Computed values

When Bi0.5Na0.5TiO3 (rhombohedral perovskite, R3c) is measured, the band gap is 3.3 eV. We ran HSE on NaBiTi2O6 (NBT) (C2/m) and found that its theoretical minimum direct energy gap is 4.224 eV.

When CaO2 (C2/c) is calculated with PBE0-1/3, the theoretical minimum direct energy gap is 6.993 eV.

In the lab, unstrained ZnSnSb2 (chalcopyrite, I-42d) shows a band gap of 0.4 eV (298 K). We ran HISS on chalcopyrite-type zinc tin antimonide (-3% strain applied along the [110] axis) and found that its theoretical minimum direct energy gap is 0.753 eV.

We ran B3LYP on ordered Mg0.5Cd0.5S (P-4m2) ((001) biaxial strain, ε = -2.4%) and found that its theoretical minimum direct energy gap is 3.436 eV.

We ran HSE on ordered Hg0.75Zn0.25S0.25Te0.75 (R3m) ((11-20) biaxial strain, ε = +2.4%) and found that its theoretical minimum direct energy gap is 0.378 eV, its E(ε) − E(0) is 8.418 meV/atom and its average in-plane stress (tensile positive) is 1.783 GPa.

When Al2B2GaP5 (R3m) is calculated with CAM-B3LYP, the theoretical minimum direct energy gap is 4.531 eV.

When ZrTiSnS6 (P3m1) (+2% uniaxial strain along [11-20]) is calculated with TPSSh, the theoretical minimum direct energy gap is 1.084 eV.

When CSiSn (P-3m1) is calculated with HSE (remark: doubtful), the theoretical minimum direct energy gap is 0.353 eV.

We ran MS2 on ordered Ga0.75Al0.25P0.25As0.75 (Pmm2) ((001) biaxial strain, ε = +1.5%) and found that its theoretical minimum direct energy gap is 1.314 eV.

When ordered Rb0.8Li0.2H (R-3m) is calculated with evGW@r²SCAN, the theoretical minimum direct energy gap is 6.095 eV.

When CuGaO4Sn2 (C2/m) (+2% strain applied along the [001] axis) is calculated with HSE, the theoretical minimum direct energy gap is 2.499 eV, the E(ε) − E(0) is 2.837 meV/atom and the σ (uniaxial, tension positive) is 3.129 GPa.

When Al2NP (Pmc21) (at 4 GPa) is calculated with DD-RSH-CAM, the theoretical minimum direct energy gap is 1.627 eV.